First-principles data

CdSnO3 (R3c) / LDA / calculated E_gap 0.7 eV [observed: CdSnO3 (Pnma): band gap = 3.0 eV (powder)]